{"formula": "Cs2HAuCl6", "sg": "I4/mmm, tetragonal", "xc": "DFT-PBEsol", "remark": "doubtful", "harmonic average of the effective mass of holes over crystal directions [m₀]": 1.873}
{"formula": "SnZnSe2 (tin zinc selenide)", "sg": "P63mc, hexagonal", "xc": "r2SCAN+rVV10", "harmonic average of the effective mass of holes over crystal directions [m₀]": 0.387}
{"formula": "C26H34N4", "sg": "P-1", "case": "at 2 GPa", "xc": "SCC-DFTB+LJ (tight binding)", "remark": "doubtful", "harmonic average of the effective mass of holes over crystal directions [m₀]": 4.261}
{"formula": "Ga2AlBN4", "sg": "Pm, monoclinic", "xc": "DFT (LDA)", "harmonic average of the effective mass of holes over crystal directions [m₀]": 0.626}
{"formula": "CsZnAs3O6", "sg": "R3, rhombohedral", "xc": "DFT (LDA)", "remark": "doubtful", "harmonic average of the effective mass of holes over crystal directions [m₀]": 1.330}
{"formula": "Cs2SnO2 (cesium tin oxide)", "sg": "P-1, triclinic", "xc": "DFT-r2SCAN", "harmonic average of the effective mass of holes over crystal directions [m₀]": 1.428}
{"formula": "C14H16Cl2N2O6", "sg": "P-1", "case": "at 4 GPa", "xc": "HSE06+D3(BJ)", "remark": "doubtful", "harmonic average of the effective mass of holes over crystal directions [m₀]": 3.106}
{"formula": "Cs2PdF6 (cesium palladium fluoride)", "sg": "Fm-3m, cubic", "xc": "DFT-PBEsol", "remark": "doubtful", "harmonic average of the effective mass of holes over crystal directions [m₀]": 5.585}
{"formula": "Pb2Cd3SeTe4", "sg": "Cm, monoclinic", "xc": "AM05", "remark": "doubtful", "harmonic average of the effective mass of holes over crystal directions [m₀]": 1.067}
{"formula": "SrB2O3F2", "sg": "P31m, trigonal", "xc": "DFT-PBEsol", "remark": "doubtful", "harmonic average of the effective mass of holes over crystal directions [m₀]": 1.757}
{"formula": "wurtzite zinc sulphide", "xc": "TASK", "harmonic average of the effective mass of holes over crystal directions [m₀]": 0.504, "observed": "hole mass 1.4 m_e (along c, top)"}
{"formula": "ordered In0.75Al0.25P", "sg": "Cm, monoclinic", "xc": "DFT-PBEsol", "harmonic average of the effective mass of holes over crystal directions [m₀]": 0.241}
{"formula": "C4H12P10S8", "sg": "P-1, triclinic", "xc": "PBEsol+D3(BJ)", "harmonic average of the effective mass of holes over crystal directions [m₀]": 0.568}
{"formula": "monoclinic benzene (C6H6)", "case": "+3% biaxial (001) strain at constant perpendicular cell length", "xc": "r2SCAN+D3(BJ)", "remark": "doubtful", "harmonic average of the effective mass of holes over crystal directions [m₀]": 2.777}
{"formula": "Na2AlH5", "sg": "P4/mmm", "xc": "DFT-PBEsol", "harmonic average of the effective mass of holes over crystal directions [m₀]": 0.897}
{"formula": "Pb3HgSe4", "sg": "P1", "xc": "DFT-PBEsol", "remark": "doubtful: the gap is so narrow that the bands may be inverted", "harmonic average of the effective mass of holes over crystal directions [m₀]": 0.109}
{"formula": "C4H6N2S2Sn", "sg": "Pmmn, orthorhombic", "case": "at p = 2 GPa", "xc": "rVV10", "remark": "doubtful", "harmonic average of the effective mass of holes over crystal directions [m₀]": 2.649}
{"formula": "face-centered cubic argon", "xc": "mTASK", "remark": "doubtful", "harmonic average of the effective mass of holes over crystal directions [m₀]": 4.966}
{"formula": "SiSn", "sg": "I-4", "xc": "vdW-DF", "harmonic average of the effective mass of holes over crystal directions [m₀]": 0.102}
{"formula": "SBr3", "sg": "Cm, monoclinic", "xc": "r2SCAN+D3(BJ)", "remark": "doubtful", "harmonic average of the effective mass of holes over crystal directions [m₀]": 3.174}
{"formula": "GaAl2P2As", "sg": "P3m1, trigonal", "xc": "MVS", "harmonic average of the effective mass of holes over crystal directions [m₀]": 0.352}
{"formula": "ordered In0.5Ga0.25Al0.25N", "sg": "Imm2, orthorhombic", "case": "+2% biaxial (001) strain at constant perpendicular cell length", "xc": "PBEsol+D3", "harmonic average of the effective mass of holes over crystal directions [m₀]": 0.711}
{"formula": "BaPdO3 (barium palladium oxide)", "sg": "P63mc, hexagonal", "xc": "MGGAC", "remark": "doubtful", "harmonic average of the effective mass of holes over crystal directions [m₀]": 3.483}
{"formula": "BiMoN3 (bismuth molybdenum nitride)", "sg": "Ama2, orthorhombic", "case": "+2% uniaxial deformation along [100], cell otherwise fixed", "xc": "DFT-r2SCAN", "harmonic average of the effective mass of holes over crystal directions [m₀]": 0.477, "strain energy per atom [meV atom⁻¹]": 4.791, "uniaxial tensile stress (negative in compression) [GPa]": 5.182}